{"formula": "LiMgAs", "sg": "F-43m", "xc": "r2SCAN", "volume [Å³ per atom]": 19.5}
{"formula": "LiV4O10", "sg": "P1", "xc": "r²SCAN+U", "volume [Å³ per atom]": 14.0}
{"formula": "stannite AZTS", "xc": "r2SCAN", "volume [Å³ per atom]": 22.9}
{"formula": "ScIrO4", "sg": "P2_1/c, monoclinic", "xc": "r2SCAN", "volume [Å³ per atom]": 11.2}
{"formula": "BaMg2O3", "sg": "P-3m1, trigonal", "xc": "r2SCAN", "volume [Å³ per atom]": 12.7}
{"formula": "Zn2Fe3CrO8", "sg": "R-3m", "xc": "r²SCAN+U", "volume [Å³ per atom]": 10.7}
{"formula": "Sc2FeRu2Rh3B2", "sg": "Pbam", "xc": "r2SCAN", "volume [Å³ per atom]": 13.0}
{"formula": "HfTe", "sg": "P4/nmm, tetragonal", "xc": "optB86b-vdW", "volume [Å³ per atom]": 24.2}
{"formula": "ordered MgSe0.8S0.2", "sg": "Immm, orthorhombic", "xc": "r²SCAN+rVV10", "volume [Å³ per atom]": 19.7}
{"formula": "Ti3Ga2O", "sg": "P4_132, cubic", "xc": "r2SCAN", "volume [Å³ per atom]": 13.2}
{"formula": "Li4Ni5O10", "sg": "P-1, triclinic", "xc": "r2SCAN", "volume [Å³ per atom]": 8.7}
{"formula": "PtP2 (platinum diphosphide)", "sg": "C2/c, monoclinic", "xc": "HSE06", "volume [Å³ per atom]": 16.8, "experimental value": "PtP2 (Pa-3): volume 15.40 Å³/atom (diffraction)"}
{"formula": "Al5Si", "sg": "Cmmm, orthorhombic", "xc": "r2SCAN", "volume [Å³ per atom]": 15.5}
{"formula": "Ca3SbBO3", "sg": "P6_3/mmc, hexagonal", "xc": "r²SCAN+rVV10", "volume [Å³ per atom]": 18.0}
{"formula": "PtAsP", "sg": "P213", "xc": "r2SCAN", "volume [Å³ per atom]": 16.8}
{"formula": "SrV4O10", "sg": "P-1", "xc": "r²SCAN+U", "volume [Å³ per atom]": 12.8}